| crystal | space group | case | measured | functional | remark | result |
|---|---|---|---|---|---|---|
| orthorhombic NbIrSi | Pnma | - | - | DFT (PBEsol) | - | density of states within about 0.4 eV of the Fermi energy 0.392 states/eV per atom |
| orthorhombic W$_2$MoSi$_6$ | Immm | - | - | WC | doubtful | density of states within about 0.2 eV of the Fermi energy 0.089 states/eV per atom |
| orthorhombic TaGeSi | Fdd2 | (0 1 0) slab, 10.9 Å slab | - | PET-OMat-S (machine-learned potential) | - | surface energy σ 1.67 J/m² |
| rhombohedral GeTiO$_3$ | R$\bar{3}$ | freestanding sheet, 1 monolayer | - | DFT-LDA | - | calculated bandgap 1.81 eV |
| orthorhombic Al$_2$Ga$_2$P$_3$As | Amm2 | - | - | GFN1-xTB (tight binding) | - | cell volume per atom 22.0 Å³/atom |
| Ni2GaSb | Pmn21 | - | - | PET-OMat-S (machine-learned potential) | without LO-TO splitting | maximum zone-center phonon frequency (no LO-TO splitting) 234 cm-1 |
| delafossite AgAlO2 | R-3m | (11-20) surface, 5.8 Å film | - | DFT-LDA | doubtful: it includes the strain energy of another functional's geometry | surface energy σ 1.51 J/m² |
| WMoGe4 | Cmme | (110) surface, 8.1 Å film | - | DFT (PBE) | doubtful: it includes the strain energy of another functional's geometry | surface energy σ 1.65 J/m² |
| cubic MnAl$_{12}$ | Im$\bar{3}$ | - | - | DFT (PBEsol) | - | cell volume per atom 15.7 Å³/atom |
| monoclinic ordered GeSe$_{0.5}$Te$_{0.5}$ | P2$_1$/m | freestanding sheet, 1 monolayer | - | rev-vdW-DF2 | - | average nearest-neighbour interatomic distance 2.648 Å; geometric thickness (center to center of the outermost atoms) 8.789 Å; unit-cell edge length a 4.079 Å; length of lattice vector b 4.288 Å |
| NbSSe | - | freestanding sheet | - | HSEsol | doubtful: this k-mesh is coarse for a metal | E$_{vac}$ − E$_F$ 6.01 eV |
| cubic spinel SiGe$_2$N$_4$ | - | - | - | PET-MAD-S 1.6 (machine-learned potential) | - | formation energy per atom -0.37 eV per atom |
| monoclinic CdZn$_2$SSe$_2$ | Cm | (0 1 0) slab, 8.1 Å slab | - | DFT (PBE) | - | surface energy σ 0.29 J/m² |
| trigonal SrCeO$_3$ | P3m1 | - | SrCeO3 (Pnma): formation enthalpy -1687 kJ/mol, or -3.497 eV/atom (298.15 K, solution calorimetry in HCl + KI) | SCAN | doubtful: it includes the strain energy of another functional's geometry | formation energy per atom -3.45 eV per atom |
| orthorhombic AlB$_2$N$_3$ | Imm2 | S on the N site (S$_{\mathrm{N}}$) (4-fold site), on 1 of 15 sublattice sites | - | DFT (PBE) | doubtful | ΔE$_{sub}$ 5.79 eV |
| wolframite-type ScTaO$_4$ | - | - | - | DFT (PBEsol) | - | cell volume per atom 11.6 Å³/atom |
| rhombohedral CoNiSi$_4$ | R$\bar{3}$m | - | - | DFT (PBE) | doubtful: it includes the strain energy of another functional's geometry | formation energy per atom -0.44 eV per atom |
| trigonal ordered Hf$_{0.25}$Zr$_{0.75}$S$_2$ | P$\bar{3}$m1 | - | - | PBE+D3(BJ) | - | unit-cell edge length a 7.257 Å; c-axis lattice parameter 5.731 Å; theoretical density 4.502 g/cc; average nearest-neighbour interatomic distance 2.547 Å; mean interlayer spacing ⟨d⟩ 5.731 Å |
| trigonal ordered WSe$_{1.5}$Te$_{0.5}$ | P3m1 | neutral Se-on-Te antisite (Se$_{\mathrm{Te}}$), supercell size: 24 atoms | - | HSE03 | - | calculated largest gap near E$_F$ 1.213 eV; calculated electronic gap between occupied and empty levels 1.213 eV |
| monoclinic Y$_2$TiNiO$_6$ | P2$_1$/c | - | - | SevenNet-0 (machine-learned potential) | - | polycrystalline transverse sound velocity 3.505 km/s; Debye characteristic temperature from elastic data 517.1 K |
| HfTiGe2Si2 | F222 | (110) surface, 6.5 Å film | - | r2SCAN meta-GGA | - | density of states within about 0.2 eV of the Fermi energy 0.409 states/eV per atom |
| ZrSn$_2$S$_6$ | - | neutral S vacancy (V$_{\mathrm{S}}$) (next to 2 Sn and 1 Zr) in a sheet, supercell size: 27 atoms | - | DFT (PBEsol) | - | E$_{vac}$ − E$_{CBM}$ 5.45 eV |
| zinc-blende FeN | F$\bar{4}$3m | (1 1 0) slab, 7.5 Å slab | - | DFT (PBE) | - | density of states within about 0.2 eV of the Fermi energy 0.590 states/eV per atom |
| tetragonal AlSb | I$\bar{4}$m2 | neutral Al vacancy (V$_{\mathrm{Al}}$), +1.6% biaxial (001) strain, 54-atom supercell, Al-rich conditions | - | WC | doubtful: it includes the strain energy of another functional's geometry | E$_{form}$ 2.51 eV |